Calculated properties

Compound, Symmetry, Case, Method, Remark, Volume [Å³ per atom], measured
Ba2Mg3Si, "R-3m, rhombohedral", -, r2SCAN, -, 29.6, -
Ta4CN3, "Pm, monoclinic", -, HISS+SOC, -, 11.6, -
Pb4SeTe3, P4/mmm, -1.5% biaxial strain in the (110) plane, r2SCAN, -, 32.7, -
PNO, Cc, -, r2SCAN, -, 12.5, -
Ba2CaRuO6, "I4/m, tetragonal", -, mBEEF, not the ground state, 14.8, -
CuMn2InS4, I-42m, -, PBEsol, -, 20.0, -
Ge4As3PSe4, "P1, triclinic", -, r²SCAN+D3(BJ), -, 24.5, -
TaW3, "Immm, orthorhombic", (001) in-plane biaxial strain of -2%, mBEEF, -, 15.4, -
Si, Ia-3, -0.8% biaxial strain in the (001) plane, GFN1-xTB (tight binding), -, 19.9, unstrained Si (Ia-3): volume = 18.26 Å³/atom (diffraction)
Ga2Al2PAs3, "Fmm2, orthorhombic", (001) in-plane biaxial strain of +1.5%, GFN1-xTB (tight binding), -, 22.8, -
BaAg2SiSe2Te2, "C2, monoclinic", -, LDA, -, 26.7, -
Mg3RhAl3Si2, "P-62m, hexagonal", -, LDA, -, 16.6, -